When orthorhombic Ag2GeTe2S (Cmc2_1) is calculated with PET-OMat-S+D3(BJ) (machine-learned potential), the average volume per atom is 27.2 Å^3/atom.
When tetragonal InSrN (P4/nmm) is calculated with rev-vdW-DF2, the average volume per atom is 21.2 Å^3/atom.
When rocksalt calcium monotelluride (Fm-3m) is calculated with MS2, the average volume per atom is 32.3 Å^3/atom. In the lab, CaTe (Fm-3m) shows a volume of 31.93 Å³/atom (diffraction).
We ran MS-B86bl on monoclinic distrontium stannate (Sr2SnO4) (P2_1/m) and found that its average volume per atom is 18.8 Å^3/atom.
We ran DFT (PBEsol) on rhombohedral CaSrPBr (R3m) and found that its average volume per atom is 28.5 Å^3/atom.
We ran DFT (PBEsol) on double perovskite Ba2ScTaO6 (Fm-3m) and found that its average volume per atom is 13.7 Å^3/atom.
When rhombohedral SnMg2GeSe6 (R3) is calculated with DFT (PBEsol), the average volume per atom is 23.2 Å^3/atom.
We ran PET-OMat-S (machine-learned potential) on orthorhombic TaTiSi4 (F222) and found that its average volume per atom is 14.4 Å^3/atom.
When tetragonal Ga3Ir4Ge (P4/mmm) is calculated with DFT (PBEsol), the average volume per atom is 13.9 Å^3/atom.
When orthorhombic Zn2Mg3Se2Te3 (Imm2) is calculated with r2SCAN meta-GGA, the average volume per atom is 28.9 Å^3/atom.
When rhombohedral RhAlF6 (R-3) (-1.5% uniaxial strain along [1-100]) is calculated with vdW-DF-C09, the average volume per atom is 10.6 Å^3/atom.
We ran HSE06 hybrid DFT on Cs2GeCl5Br (I4mm) (+0.8% uniaxial strain along [110]) and found that its average volume per atom is 33.2 Å^3/atom.
We ran r2SCAN meta-GGA on orthorhombic Zn2CuNb (Cmmm) and found that its average volume per atom is 14.2 Å^3/atom.
When LaY3Te4F4 (P2/m) is calculated with PET-MAD-S 1.6 (machine-learned potential), the average volume per atom is 25.3 Å^3/atom.
When trigonal PtCsO6I (P312) is calculated with MACE-MPA-0 (machine-learned potential), the average volume per atom is 19.0 Å^3/atom.
We ran HSE06 hybrid DFT on monoclinic Cd2Cs2SPo2 (C2/m) (+3% uniaxial strain along [001]) and found that its average volume per atom is 40.8 Å^3/atom.